PBE+U predicts that Li2Ni2BiO6 (C222_1, orthorhombic) has a maximum site-projected spin moment of 1.750 μB.
GGA-PBE predicts that Li2TaNbO6 (R3, rhombohedral) has a calculated smallest direct gap of 3.597 eV.
PBE+D3(BJ) predicts that Mo2S3Te (Imm2) (at 6 GPa) has a lattice constant a of 3.172 Å, a b-axis lattice constant of 24.30 Å, a cell length c of 5.456 Å, a density of 6.566 g/cm3, an average nearest-neighbour interatomic distance of 2.430 Å and a distance from tellurium to the closest atom in its first coordination shell of 2.657 Å.
SCAN predicts that NbWSe2Te2 (P-6m2, hexagonal) (remark: doubtful: it includes the strain energy of another functional's geometry) has a ΔHf of -0.5 eV/atom.
GGA-PBEsol predicts that BaSrSnTiO6 (Pmm2, orthorhombic) (remark: without LO-TO splitting) has a top zone-centre optical mode of 760 1/cm.
rev-vdW-DF2 predicts that SiC (Imm2, orthorhombic) has a ΔHf of 0.5 eV/atom. In experiments on SiC (phase not stated), the formation enthalpy is -65.3 kJ/mol (298 K).
PET-OMAD-S (machine-learned potential) gives AgCuAu2Sn2 (Immm, orthorhombic) (ε_biax = +2% in the (010) plane) a cell volume per atom of 19 Å³/atom.
GGA-PBEsol predicts that Co4NiSi10 (C2/m, monoclinic) has a DOS within ~0.4 eV of EF of 0.289 states/eV per atom.
MACE-MPA-0 (machine-learned potential) predicts that tistarite (Ti2O3) (ε_biax = -1% in the (10-10) plane) has a cell volume per atom of 10 Å³/atom. As measured, unstrained Ti2O3 (R-3c) has a volume of 10.53 Å³/atom (diffraction).
EAM (force field) predicts that FeCo2Ni (Pmm2, orthorhombic) has a bulk modulus B of 164 GPa.
RPBE gives hcp Fe a DOS within ~0.2 eV of EF of 1.306 states/eV per atom, a mean Fermi speed of 3.490 10⁵ m/s and an energy relative to bcc of 171.3 meV atom⁻¹.
r²SCAN gives InSc5N6 (Cm, monoclinic) a hole effective mass mh* harmonically averaged over directions of 0.457 m_e.
GFN1-xTB (tight binding) gives Ga3Al3P5As (Pmm2, orthorhombic) (-1% [100] uniaxial strain) an E(ε) − E(0) of 0.632 meV atom⁻¹ and a σ (uniaxial, tension positive) of -0.947 GPa.
EAM (force field) gives Mo6CoAg (Pm-3, cubic) (ε_biax = -0.8% in the (001) plane) a cell volume per atom of 16 Å³/atom.
GGA-PBEsol gives Sr2Cu3O4Cl2 (I4/mmm, tetragonal) (remark: doubtful: it includes the strain energy of another functional's geometry) a ΔHf of -1.6 eV/atom.
MACE-MPA-0 (machine-learned potential) gives TiGeO4 (Cmmm, orthorhombic) (in the SnGeO4 lattice) a wavenumber of the lowest-lying optical phonon at the Brillouin zone centre (negative if imaginary) of -125.5 1/cm.
LDA predicts that Ta (Im-3m) has a DOS within ~0.2 eV of EF of 1.307 states/eV per atom and a mean Fermi speed of 6.236 10⁵ m/s.
GGA-PBE gives rock-salt RbBr (Fm-3m, cubic) a cell volume per atom of 43 Å³/atom. As measured, it has a volume of 40.65 Å³/atom (diffraction).
GGA-PBE predicts that SrCaMoWO8 (I-4) (+3% biaxial strain in the (001) plane) has a cell volume per atom of 15 Å³/atom.
PET-OMat-S (machine-learned potential) gives Mg4OsN4 (P-43m, cubic) a cell volume per atom of 13 Å³/atom.
CHGNet 0.3.0 (machine-learned potential) predicts that SrInMnO4 (I4mm, tetragonal) (remark: not the ground state) has a cell volume per atom of 13 Å³/atom.
PET-OMat-S (machine-learned potential) predicts that GaAlAsSb (Pm, monoclinic) has a cell volume per atom of 27 Å³/atom.
GGA-PBE predicts that Ga2PN (P-4m2, tetragonal) has a ΔHf of -0.2 eV/atom.
GGA-PBEsol gives CuMnSb (I-4m2, tetragonal) a DOS within ~0.4 eV of EF of 0.383 states/eV per atom and a maximum site-projected spin moment of 3.800 μB. Measurements on CuMnSb (cubic, F-43m) find an ordered moment of 3.9 μB (for Mn, 4.2 K).